First-principles data

1. Sc3HfSn2N2 (P3m1): optB88-vdW (remark: doubtful: it includes the strain energy of another functional's geometry) formation energy -1.46 eV/atom
2. CoAgTe4 (P2/m), at 1 GPa: PBEsol volume 23.5 Å³/atom
3. Pt3Si2 (P-3m1), on the lattice of Ir3Si2: r²SCAN resistivity times mean free path, ρλ (along c) 7.932 10⁻¹⁶ Ω m²
4. In3MgBa2 (Cm, monoclinic), at 0.5 GPa: MACE-MPA-0 (machine-learned potential) lowest optical phonon at the zone centre (negative if imaginary) 55.12 cm⁻¹
5. BaHfP2 (R-3m): r²SCAN volume 24.6 Å³/atom
6. Cs4LiI5 (R-3m): PBEsol hole mass (harmonic mean over directions) 5.730 m_e
7. Fe4Ir (I4/m), +3% uniaxial strain along [110], other dimensions held: PBEsol density of states within about 0.2 eV of the Fermi level 0.920 states/eV per atom, spin polarisation near the Fermi level 7.88 %, largest spin moment on one atom 2.551 μB, energy relative to the unstrained cell 10.22 meV/atom, uniaxial stress, positive in tension 8.934 GPa
8. ZnIr2Mg3Si2 (P3m1, trigonal): PET-OMat-S (machine-learned potential) shear modulus (Hill average) 69.96 GPa, Young's modulus (Hill average) 174.3 GPa, elastic constant C11 249.8 GPa, elastic constant C12 112.1 GPa, elastic constant C13 48.92 GPa, elastic constant C33 159.1 GPa
9. Cu2HgBr3I (P1): PBEsol electron effective mass 0.15 m_e
10. ScKTe2 (R3m): PBEsol theoretical smallest direct gap 1.088 eV
11. GaBiSb2S6 (R3m, rhombohedral), on the lattice of BiInSb2S6: LDA theoretical smallest direct gap 0.285 eV
12. Tl2LiNa2Br5 (C2/m, monoclinic): PBEsol mean electronic relative permittivity 3.987, long-wavelength refractive index (mean over directions) 1.997
13. PbO2 (I41/amd), -3% biaxial strain in the (100) plane: PET-MAD-S 1.6 (machine-learned potential) (remark: without LO-TO splitting) highest zone-center phonon 711 cm-1 [experimental value: unstrained PbO2 (P42/mnm): highest zone-centre phonon = 653 cm⁻¹ (Raman)]
14. ZrTe (zirconium monotelluride) (P4/nmm, tetragonal), -2.4% biaxial strain in the (001) plane: HISS theoretical band gap 0.00 eV
15. Ti3Ru2Ga (P4/mmm): MS-B86bl theoretical band gap 0.00 eV
16. A15 AuTa3, +1% biaxial strain in the (001) plane: HSE12 (remark: without LO-TO splitting) highest zone-center phonon 260 cm-1
17. SrGeS2 (R-3m, rhombohedral): PET-OMat-S (machine-learned potential) lowest optical phonon at the zone centre (negative if imaginary) -40.54 cm⁻¹
18. KAlO2 (Pna21): MACE-MPA-0 (machine-learned potential) (remark: without LO-TO splitting) highest zone-center phonon 875 cm-1
19. Al2AsSb (P3m1, trigonal): LDA lowest optical phonon at the zone centre (negative if imaginary) 56.85 cm⁻¹
20. In4PBi3 (P-43m, cubic), on the lattice of In4AsBi3: PET-OMat-S (machine-learned potential) lowest optical phonon at the zone centre (negative if imaginary) 24.20 cm⁻¹
21. YRuIr (Imma), +1.5% biaxial strain in the (001) plane: PET-OMAD-S (machine-learned potential) volume 17.5 Å³/atom
22. CsBrF6 (cesium hexafluorobromate(V)) (R-3m, rhombohedral): rMS-RPBEl formation energy -1.37 eV/atom
23. Al3RhIr2 (Cmmm, orthorhombic), -1% biaxial strain in the (001) plane: PBEsol (remark: doubtful: the average over energy may be far from the value at the Fermi level itself, and can even change the other way) density of states within about 0.2 eV of the Fermi level 0.304 states/eV per atom
24. Zn3Mg2O5 (I-4m2, tetragonal): PBEsol hole mass (harmonic mean over directions) 0.908 m_e, shear modulus (Hill average) 41.57 GPa, Young's modulus (Hill average) 113.1 GPa, elastic constant C11 214.3 GPa, elastic constant C12 72.41 GPa